Computed values

Q: What does r2SCAN give for monoclinic Ca6Si2O (space group P21/c)?
A: The B_0 is 36 GPa.

Task: estimate the r2SCAN result for hexagonal La2PdCuSi2 (space group P-6m2).
Answer: B_0 91 GPa

Task: estimate the r2SCAN result for hexagonal ZrMn6Sn6 (space group P6/mmm).
Answer: B_0 70 GPa

Q: What does r2SCAN give for orthorhombic La2Cu4Zn5 (space group Fmmm)?
A: The B_0 is 88 GPa.

Task: estimate the r2SCAN+U result for rhombohedral ZnNi2SbO6 (space group R3).
Answer: B_0 181 GPa

Q: What does r2SCAN+rVV10 give for Ge3TeSe2 (space group P21/m)?
A: The B_0 is 29 GPa.

Q: What does r2SCAN give for half-Heusler LiInGe?
A: The B_0 is 50 GPa.

Q: What does r2SCAN give for MnFeCo4Ga2 (space group R-3m)?
A: The B_0 is 188 GPa.

Q: What does r2SCAN+rVV10 give for monoclinic bismuth(III) telluride (space group C2/m)?
A: The B_0 is 24 GPa.
As measured, Bi2Te3 (R-3m) has a bulk modulus of 37.4 GPa (at room temperature).

Q: What does r2SCAN give for orthorhombic NbNi2Pd (space group Pmmn)?
A: The B_0 is 223 GPa.

Q: What does r2SCAN+rVV10 give for triclinic PdTi2S6 (space group P-1)?
A: The B_0 is 39 GPa.

Task: estimate the r2SCAN+rVV10 result for orthorhombic Sr5Bi2Sb2 (space group Cmce).
Answer: B_0 34 GPa